Computed values

Q: What does r2SCAN give for Cs2ReCl6 in Fm-3m, #225?
A: The maximum on-site magnetic moment is 1.84 Bohr magnetons, the saturation magnetization is 0.00 T and the energy gain of the FM state over the most stable alternative spin configuration is -5 meV per magnetic atom.

Task: estimate the r²SCAN+rVV10 result for EuHI in P4/nmm, #129.
Answer: maximum on-site magnetic moment 6.71 Bohr magnetons, saturation magnetization 1.11 T and energy gain of the FM state over the most stable alternative spin configuration 1 meV per magnetic atom

Task: estimate the r2SCAN result for Cs2CoMnO4 in I-4, #82.
Answer: maximum on-site magnetic moment 3.18 Bohr magnetons, saturation magnetization 0.00 T and energy gain of the FM state over the most stable alternative spin configuration -314 meV per magnetic atom

Task: estimate the PBE result for CsNbCl3 in P6_3/mmc, #194.
Answer: maximum on-site magnetic moment 1.20 Bohr magnetons, saturation magnetization 0.00 T and energy gain of the FM state over the most stable alternative spin configuration -155 meV per magnetic atom

Task: estimate the r²SCAN+rVV10 result for BaMn2Sb2 in I4/mmm, #139.
Answer: maximum on-site magnetic moment 4.12 Bohr magnetons, saturation magnetization 0.00 T and energy gain of the FM state over the most stable alternative spin configuration -312 meV per magnetic atom
In experiments on BaMn2Sb2 (I4/mmm), the ordered moment is 3.83 μB (for Mn, at 6 K, by neutron diffraction, on a single crystal).

Task: estimate the r²SCAN+U result for RbLiMnI4 in I-4 (remark: the magnetic order is undecided).
Answer: maximum on-site magnetic moment 4.56 Bohr magnetons, saturation magnetization 0.00 T and energy gain of the FM state over the most stable alternative spin configuration 0.0 meV per magnetic atom

Q: What does PBE give for Cs2AgMnCl6 in I4/mmm, #139?
A: The maximum on-site magnetic moment is 3.55 Bohr magnetons, the saturation magnetization is 0.16 T and the energy gain of the FM state over the most stable alternative spin configuration is 12 meV per magnetic atom.

Q: What does r²SCAN+U+rVV10 give for Cs3HgMn2Br9 in R3m, #160?
A: The maximum on-site magnetic moment is 4.55 Bohr magnetons, the saturation magnetization is 0.00 T and the energy gain of the FM state over the most stable alternative spin configuration is -14 meV per magnetic atom.

Task: estimate the PBE result for CeTa4B5 in Cmcm, #63.
Answer: maximum on-site magnetic moment 0.32 Bohr magnetons, saturation magnetization 0.00 T, abs((N_↑ − N_↓)/(N_↑ + N_↓)) at EF 0.0 % and energy gain of the FM state over the most stable alternative spin configuration -5 meV per magnetic atom

Task: estimate the r²SCAN+rVV10 result for ZrMn2N in P4/mmm, #123.
Answer: maximum on-site magnetic moment 3.67 Bohr magnetons, saturation magnetization 0.13 T, abs((N_↑ − N_↓)/(N_↑ + N_↓)) at EF 23 % and energy gain of the FM state over the most stable alternative spin configuration -183.8 meV per magnetic atom

Task: estimate the r²SCAN+U+rVV10 result for SrNi2(PO4)2·2H2O in C2/m, #12.
Answer: maximum on-site magnetic moment 1.72 Bohr magnetons, saturation magnetization 0.00 T and energy gain of the FM state over the most stable alternative spin configuration -1 meV per magnetic atom

Q: What does PBE+U give for Li5Fe3O8 in P2/m, #10?
A: The maximum on-site magnetic moment is 3.81 Bohr magnetons, the saturation magnetization is 0.00 T and the energy gain of the FM state over the most stable alternative spin configuration is -35 meV per magnetic atom.